First-principles data

When Ti2ZrHf3N6 (Pm) is calculated with PBE, the volume is 11.1 Å³/atom. When ordered Ba0.5Sr0.5ZrO3 (Pmm2) (uniaxial strain ε = -1.5% along [001]) is calculated with PBEsol (remark: doubtful), the hole mass (harmonic mean over directions) is 1.269 m_e. When TaLa3O7 (Cmmm) is calculated with HSE06@PBE, the calculated band gap is 5.29 eV. In the lab, TaLa3O7 (orthorhombic weberite, Cmcm) shows a band gap of 4.6 eV. When Al4C2Ge (R3m) (at 6 GPa) is calculated with r2SCAN (remark: doubtful: the k-mesh, or the interpolation on it, may be too coarse), the density of states at the Fermi level is 0.268 states/eV per atom. When Sn2AlV2 (Cmce) is calculated with PBE, the energy of formation is -0.12 eV/atom. We ran LDA on Bi2Mg2Ba (P-3m1) and found that its volume is 32.5 Å³/atom. Measurements on it find a volume of 33.63 Å³/atom (diffraction). We ran PET-OMAD-S (machine-learned potential) on AgInSe2 (P4/nmm) (+3% biaxial strain in the (001) plane) and found that its volume is 22.7 Å³/atom. In the lab, unstrained AgInSe2 (I-42d) shows a volume of 27.27 Å³/atom (diffraction). When YN (Fm-3m) (constrained to the InN lattice) is calculated with SCAN, the calculated smallest direct gap is 0.484 eV. Measurements on unstrained YN (Fm-3m) find a smallest direct gap of 1.45 eV (powder, optical absorption edge). We ran PBE on B3P2N (Cmc21) (remark: doubtful: it includes the strain energy of another functional's geometry) and found that its energy of formation is -0.49 eV/atom. When Ba3Ti2SnO9 (Pmm2) is calculated with PBEsol, the calculated smallest direct gap is 2.685 eV. We ran PBE+U on BaFe2As2O8 (R-3) and found that its lattice constant a is 5.088 Å and its lattice constant c is 24.28 Å. We ran PBE on Cd3Cu (Pm-3m) and found that its volume is 19.1 Å³/atom. When Co12Mn16Ho (I-43m) is calculated with PBE, the lattice constant a is 8.725 Å. We ran vdW-DF-cx on Ge2SbGaSe5 (P3m1) (remark: doubtful: the gap is so narrow that the bands may be crossed or inverted) and found that its calculated band gap is 0.05 eV. When Al2YLaO6 (Imm2) (-4.5% strain along [001], no Poisson relaxation) is calculated with PBEsol, the uniaxial stress, positive in tension is -20.66 GPa. We ran PBE0@PBE on defect chalcopyrite HgGa2Se4 (I-4) (-2% biaxial strain in the (001) plane) and found that its calculated smallest direct gap is 2.474 eV. Experimentally, unstrained HgGa2Se4 (thiogallate, I-4) has a smallest direct gap of 1.95 eV (300 K, optical). We ran GFN1-xTB (tight binding) on ordered In0.25Ga0.75N (P3m1) (remark: without LO-TO splitting) and found that its top optical phonon is 510 cm-1. When AlIn2P3 (I-4m2) is calculated with HSE06, the calculated band gap is 2.00 eV. When ordered Hg0.5Zn0.5Se (C2/m) is calculated with rev-vdW-DF2, the volume is 22.1 Å³/atom. When Cd2Hf3Ca3C2 (P-4m2) (+1.5% (001) biaxial strain) is calculated with PBEsol, the energy relative to the unstrained cell is 4.665 meV/atom and the mean in-plane stress, positive in tension is 2.359 GPa. When CuZnSn2O6 (R3) (at 16 GPa) is calculated with PBE+D3, the net moment is 0.10 μB/atom. When ordered HfSe1.2Te0.8 (P3m1) is calculated with rev-vdW-DF2, the density of states within about 0.4 eV of the Fermi level is 0.206 states/eV per atom. We ran MACE-MPA-0 (machine-learned potential) on B2NP (P-4m2) (remark: doubtful: it relaxed to a cell whose proportions differ from the given one's by over 8%) and found that its lowest optical phonon at the zone centre (negative if imaginary) is 314.0 cm⁻¹. We ran PET-MAD-S 1.6 (machine-learned potential) on TaKO3 (Cmcm) and found that its volume is 19.7 Å³/atom. In the lab, TaKO3 (Pm-3m) shows a volume of 12.69 Å³/atom (298 K, diffraction).